Simulation summary

Cu2SiSe3 [#9], -0.8% (010) biaxial strain
functional: r2SCAN+D3(BJ)
theoretical band gap: 0.7 eV

Pt5Ni2 [I4/mmm], +1% uniaxial strain along [110]
functional: r2SCAN
net magnetic moment: 0.5 μB/atom

Ta4FeP [#124], +1.2% (001) biaxial strain
functional: PBEsol
reflectance at 589 nm: 56.63 %
refractive index at 589 nm: 4.487
extinction coefficient at 589 nm: 3.357
refractive index at 193 nm: 1.967
extinction coefficient at 193 nm: 2.676

Sb2SSe2 [#164]
functional: HSE06
theoretical band gap: 0.3 eV
measured: Sb2SSe2 (alloy, Pnma): band gap = 1.25 eV (nanostructure, optical absorption)

W4PdGaS8 [#216]
functional: PBEsol
longitudinal speed of sound in a polycrystal: 4.611 km/s
transverse speed of sound in a polycrystal: 1.656 km/s
elastic Debye temperature: 214.3 K

ZrHfCrC [#187]
functional: PBEsol
volume: 15 Å³/atom

MnFe3 [#51], ε_[100] = +1.5%, uniaxial
functional: PET-OMat-S (machine-learned potential)
volume: 11 Å³/atom

AuCuAs2O2Se2 [P-4m2]
functional: TM
density of states within about 0.2 eV of the Fermi level: 0.133 states/eV per atom

Sc5Sb4S [#139]
functional: PET-OMat-S (machine-learned potential)
bulk modulus: 67 GPa

ZnTiF6 [P-31c]
functional: OFR2
volume: 12 Å³/atom

Mg2CuAlTe4 [#121]
functional: PBEsol
volume: 30 Å³/atom

Hf2N2Se [#164]
functional: vdW-DF3-opt1
theoretical band gap: 0.6 eV

Zr3Pd4Si4 [#71]
functional: MACE-MPA-0 (machine-learned potential)
formation energy: -0.9 eV/atom

CuAl2S3I [Cm], +1.5% uniaxial strain along [100]
functional: HSE06
theoretical band gap: 2.8 eV

Hf2Nb3Te4 [#8], [001], [010] shear strain component = +1.2%
functional: r2SCAN
density of states within about 0.2 eV of the Fermi level: 0.392 states/eV per atom
energy relative to the unstrained cell: 0.560 meV/atom
shear stress: 0.646 GPa

PbCd3S4 [#6], +0.75% (001) biaxial strain
functional: TM
remark: doubtful: it relaxed to a cell whose proportions differ from the given one's by over 8%
theoretical band gap: 1.2 eV

LaCrC2 [Amm2], at 2 GPa
functional: OFR2
volume: 14 Å³/atom

Sr3Al3Si2SbO14 [P321]
functional: optB88-vdW
remark: doubtful: it includes the strain energy of another functional's geometry
formation energy: -3.1 eV/atom

MgPb2SnTe3S [#6]
functional: PBEsol
remark: doubtful: the gap is so narrow that the bands may be inverted
hole mass (harmonic mean over directions): 0.096 m_e

cubic K2TeBr6
functional: r2SCAN
mean electron effective mass: 0.39 m_e

M'-type LuTaO4, +0.75% (010) biaxial strain
functional: PBEsol
mean electron effective mass: 1.88 m_e

TaNbCo3Al3 [#99]
functional: MACE-MPA-0 (machine-learned potential)
lowest optical phonon at the zone centre (negative if imaginary): 109.8 cm⁻¹

HfZr3N4 [#12], ε_[100] = +0.75%, uniaxial
functional: r2SCAN
longest distance from N to its first shell of neighbours: 2.327 Å
mean transverse strain: -0.211 %

HfTiZr2O8 [#5]
functional: rev-vdW-DF2
volume: 13 Å³/atom